Na3Sn2ClF6 (R-3c): theory against experiment

Band gap
- calculated, RPBE: 3.70 eV
- calculated, PBEsol-1/2, on the r²SCAN structure: 4.82 eV
- calculated, B3LYP: 4.88 eV
- calculated, DD-r²SCANH with spin-orbit coupling, on the r²SCAN structure: 5.81 eV
- calculated, DFT (LDA): 2.91 eV
- calculated, HSE06, corrected for spin-orbit coupling: 4.35 eV
- calculated, PBE0: 5.06 eV
- calculated, r²SCAN, corrected for spin-orbit coupling: 3.64 eV
- calculated, DFT (r2SCAN): 3.66 eV
- calculated, vdW-DF2: 3.30 eV
- calculated, hybrid DFT (HSE06): 4.37 eV
- calculated, DFT-PBE: 3.38 eV
- calculated, DD-RSH-CAM with spin-orbit coupling, on the r²SCAN structure: 5.83 eV
- calculated, PBEsol with ACBN0's U's, on the r²SCAN structure: 3.91 eV
- lab: 3.88 eV (optical gap, UV-vis-NIR diffuse reflectance edge)

Lattice constant c
- calculated, vdW-DF3-opt2: 43.13 Å
- calculated, DFT (LDA): 41.65 Å
- calculated, r²SCAN+rVV10: 42.28 Å
- calculated, vdW-DF2: 45.38 Å
- calculated, SCAN: 42.68 Å
- calculated, BLYP: 46.87 Å
- calculated, rVV10: 43.37 Å
- calculated, DFT (r2SCAN): 42.91 Å
- calculated, PBE0: 44.04 Å
- calculated, AM05: 44.15 Å
- calculated, DFT-PBEsol: 43.01 Å
- calculated, B3LYP: 45.77 Å
- calculated, hybrid DFT (HSE06): 44.06 Å
- calculated, DFT-PBE: 44.77 Å
- lab: 43.503 Å (296 K, X-ray diffraction)

Lattice constant a
- calculated, optB88-vdW: 5.734 Å
- calculated, AM05: 5.818 Å
- calculated, RPBE: 6.037 Å
- calculated, DFT (r2SCAN): 5.722 Å
- calculated, vdW-DF3-opt2: 5.72 Å
- calculated, hybrid DFT (HSE06): 5.781 Å
- calculated, r²SCAN+D4: 5.701 Å
- calculated, PBE0: 5.776 Å
- calculated, r²SCAN0: 5.696 Å
- calculated, DFT-PBEsol: 5.716 Å
- calculated, SCAN: 5.677 Å
- calculated, B3LYP: 5.807 Å
- calculated, DFT-PBE: 5.847 Å
- calculated, DFT (LDA): 5.551 Å
- lab: 5.741 Å (296 K, X-ray diffraction)